Task: estimate the PBE0-1/3 result for trigonal SnGeSi4 (#156) (under an applied pressure of 4 GPa).
Answer: calculated smallest direct gap 2.124 eV

Q: What does r²SCAN give for hexagonal Ta3C2Si (#194)?
A: The resistivity from phonons at 300 K (in the basal plane) is 58.68 μΩ cm, the resistivity from phonons at 300 K (along c) is 41.62 μΩ cm, the electron-phonon coupling constant λ is 1.116 and the electrons' mean free path at 300 K is 2.316 nm.

Task: estimate the MACE-MPA-0+D3(BJ) (machine-learned potential) result for triclinic AgInSnTe2Se2 (#1).
Answer: volume 30.4 Å³ per atom

Q: What does optB88-vdW give for orthorhombic K3H2F (#71) (under an applied pressure of 1.5 GPa)?
A: The volume is 19.5 Å³ per atom.

Q: What does HSE give for double perovskite Ba2ScTaO6 (Fm-3m)?
A: The calculated smallest direct gap is 4.696 eV.
As measured, it has a band gap of 4.66 eV (powder, diffuse reflectance).

Q: What does HSE give for rhombohedral NaYSeTe (#160)?
A: The energy of formation is -1.73 eV per atom.

Q: What does r²SCAN give for tetragonal AgCuHgGeSe4 (#82) (+0.5% biaxial strain parallel to (100))?
A: The volume is 24.9 Å³ per atom.

Task: estimate the r²SCAN result for cubic Y6LuScO2 (#225).
Answer: lattice constant a 9.797 Å, density 5.548 g/cm³ and mean distance to the nearest neighbour 2.652 Å